Calculations on Ag3 Co3 Sn2 (P4mm) with PBEsol yield a V/N of 15.4 Å³/atom.
With r2SCAN, we obtain for ordered Ba0.5Sr0.5ZrO3 (Cmmm) a V/N of 14.5 Å³/atom.
Calculations on WZ gallium arsenide with LDA yield a V/N of 22.4 Å³/atom. Measurements on GaAs (F-43m) find a volume of 22.59 Å³/atom (diffraction).
Calculations on hexagonal LaBr3 (P63/m) (+2.4% biaxial strain in the (0001) plane) with PBEsol yield a V/N of 31.0 Å³/atom. When unstrained LaBr3 (P63/m) is measured, the volume is 30.98 Å³/atom (diffraction).
With r2SCAN, we obtain for ordered Cs0.5Li0.5AuCl3 (I-4m2) (under an applied pressure of 3 GPa) a V/N of 26.0 Å³/atom.
Calculations on ordered AlP0.5Sb0.5 (R3m) ([0001] axis strained uniaxially by -1%) with PET-MAD-S 1.6+D3(BJ) (machine-learned potential) yield a V/N of 24.3 Å³/atom.
With PET-OMAD-S+D3(BJ) (machine-learned potential), we obtain for F2 Hf1 I2 (Cmmm) a V/N of 29.3 Å³/atom.
Calculations on Pd1 Pt3 Si4 (Pm) (biaxially strained by +0.75% in the (010) plane) with PET-OMAD-S (machine-learned potential) yield a V/N of 14.9 Å³/atom.